According to PBE+U, Mo2Bi2O9 in P2_1/c has a high-frequency dielectric constant ε∞ of 5.17. At the DFT-r2SCAN level, 1T-SnS2 (geometry optimized at the r²SCAN-D4 level) shows a high-frequency dielectric constant ε∞ of 6.61. Experimentally, it has an electronic permittivity of 7.6 (in the basal plane).